How well do first-principles methods describe Eu3Co2In15 (P4/mbm)?

Volume. In the lab it is 24.03 Å³/atom (293 K, diffraction). Calculations give 23.79 Å³/atom with r2SCAN meta-GGA.